Calculated properties

MgSnO3 (magnesium metastannate) (No. 11), +3% biaxial strain in the (001) plane, other dimensions held
functional: rVV10
lowest Γ-point phonon frequency excluding acoustic modes (imaginary reported as negative): 72.19 cm^-1

KAsS2 (No. 164)
functional: DFT-PBEsol
effective mass of electrons: 0.21 m₀

In4BAs4Sb (No. 160)
functional: DFT-PBEsol
remark: without LO-TO splitting
top zone-centre optical mode: 602 cm^-1

MoIr2Cu (I4/mmm)
functional: DFT-PBEsol
Debye temperature ΘD from the average sound velocity: 390.1 K

WNi4 (No. 166), on the lattice of WPd4
functional: DFT-PBEsol
lowest Γ-point phonon frequency excluding acoustic modes (imaginary reported as negative): 41.03 cm^-1

TiVGe (I4/mmm)
functional: DFT-PBEsol
remark: without LO-TO splitting
top zone-centre optical mode: 326 cm^-1

ZrNbGaC (No. 187)
functional: PET-MAD-S 1.6 (machine-learned potential)
bulk modulus B: 149 GPa

Ba2GeSiN4 (No. 82)
functional: LDA+SOC
computed energy band gap: 2.24 eV

CaMg2Pd3 (No. 123)
functional: hybrid DFT (HSE06)
computed energy band gap: 0.00 eV

In4GaP2Sb3 (R3m), on the lattice of In4GaAs2Sb3
functional: DFT (r2SCAN)
remark: without LO-TO splitting
top zone-centre optical mode: 297 cm^-1

MoNbAl2 (No. 123)
functional: DFT (LDA)
E_f: -0.18 eV atom⁻¹

Hf4InAl (No. 187)
functional: DFT (LDA)
average volume per atom: 19.6 Å^3/atom

TiAlSi (No. 189)
functional: DFT-PBEsol
remark: without LO-TO splitting
top zone-centre optical mode: 433 cm^-1

HfFeIrTl (No. 216)
functional: hybrid DFT (HSE06)
average volume per atom: 16.4 Å^3/atom

WO3 (tungsten trioxide) (No. 113), +1.5% biaxial strain in the (001) plane
functional: MACE-MPA-0 (machine-learned potential)
remark: doubtful
average volume per atom: 14.8 Å^3/atom
observed: unstrained WO3 (P21/c): volume = 13.24 Å³/atom (diffraction)

Ba2PdH4 (I4/mmm)
functional: LAK
E_f: -0.66 eV atom⁻¹